## tetragonal molybdic oxide [#113]
HSE results
calculated band gap: 2.2 eV
measured: MoO3 (orthorhombic, Pnma): band gap 3.03 eV (powder, UV-vis diffuse reflectance)

## CuGaO2 [Pna21], -0.8% biaxial strain in the (010) plane
MACE-MPA-0 (machine-learned potential) results
energy relative to the unstrained cell: 0.519 meV/atom
mean in-plane stress, positive in tension: -0.802 GPa

## Tl2LiAgBr2Cl2 [Pmm2]
r²SCAN results
onset of strong absorption (10 per μm): 3.581 eV
reflectance at 589 nm: 14.37 %
refractive index at 589 nm: 2.221
extinction coefficient at 589 nm: 0.000
refractive index at 193 nm: 1.885
extinction coefficient at 193 nm: 1.412

## MnB2 [P6/mmm], +2.4% uniaxial strain along [0001]
mTASK results
calculated band gap: 0.0 eV
measured: unstrained MnB2 (P6/mmm): band gap 0 eV (a metal, no gap)